DFT results

Calculations on AlRu (#123) with LDA yield an average volume per atom of 12.9 Å3/atom. When AlRu (Pm-3m) is measured, the volume is 13.39 Å³/atom (diffraction).
With PET-OMat-S+D3(BJ) (machine-learned potential), we obtain for VYS₄ (#2) (external pressure of 1 GPa) an average volume per atom of 22.3 Å3/atom.
With LDA, we obtain for ZnPb₂SnSeTe₃ (#6) an average volume per atom of 29.2 Å3/atom.
Calculations on Ni₂RhCo₃Al₂ (#69) with PET-OMat-S (machine-learned potential) yield an average volume per atom of 11.9 Å3/atom.
Calculations on Be2Mg2Se3Te (R3m) (-2% uniaxial strain along [1-100]) with LDA yield an average volume per atom of 22.0 Å3/atom.
With PBEsol, we obtain for Ag2Ni3In (R-3m) an average volume per atom of 14.3 Å3/atom.
Calculations on ScIn4GaN6 (C2/m) with HSE06 yield an average volume per atom of 11.8 Å3/atom.
With PBEsol, we obtain for ordered LiCl₀.₅Br₀.₅ (#115) (external pressure of 0.5 GPa) an average volume per atom of 21.8 Å3/atom.
Calculations on AgPdC₂ (#166) with PBEsol yield an average volume per atom of 12.3 Å3/atom.
With HSE06, we obtain for ordered Hf₀.₅Zr₀.₅W₂ (#216) an average volume per atom of 18.3 Å3/atom.
Calculations on SrAu2Zn (R-3m) with SevenNet-l3i5 (machine-learned potential) yield an average volume per atom of 24.1 Å3/atom.
Calculations on MgO (P3m1) with SevenNet-0 (machine-learned potential) yield an average volume per atom of 12.3 Å3/atom. Measurements on MgO (Fm-3m) find a volume of 9.34 Å³/atom (diffraction).
Calculations on AlPt₂Ni₂ (#12) with LDA yield an average volume per atom of 12.6 Å3/atom.
With HSE06, we obtain for InZnCoZr (#216) an average volume per atom of 16.1 Å3/atom.
With SevenNet-0 (machine-learned potential), we obtain for La2PdCuGe2 (P-6m2) an average volume per atom of 22.7 Å3/atom.
Calculations on GaIn₂Na₃O₆ (#12) with SevenNet-l3i5 (machine-learned potential) yield an average volume per atom of 12.5 Å3/atom.
With PET-OMAD-S+D3(BJ) (machine-learned potential), we obtain for ordered Ge₀.₂Si₀.₈C (#82) an average volume per atom of 10.4 Å3/atom.
With r2SCAN, we obtain for Cu₄Hg₄As₃P (#107) an average volume per atom of 18.3 Å3/atom.
Calculations on HfTe (#187) (external pressure of 4 GPa) with HSE12s yield an average volume per atom of 22.4 Å3/atom.
Calculations on Pb₂HgSn₃S₆ (#162) with r2SCAN yield an average volume per atom of 24.9 Å3/atom.
With PBEsol, we obtain for InIrZrMg (#216) ((001) plane strained biaxially by +3%) an average volume per atom of 17.9 Å3/atom.
With r2SCAN, we obtain for NiCoZr₂ (#11) ((001) plane strained biaxially by -1%) an average volume per atom of 16.2 Å3/atom.
With PBEsol, we obtain for SnRbKCl₆ (#156) an average volume per atom of 28.7 Å3/atom.
Calculations on HgCu₂SiSe₄ (#121) with LDA yield an average volume per atom of 21.4 Å3/atom.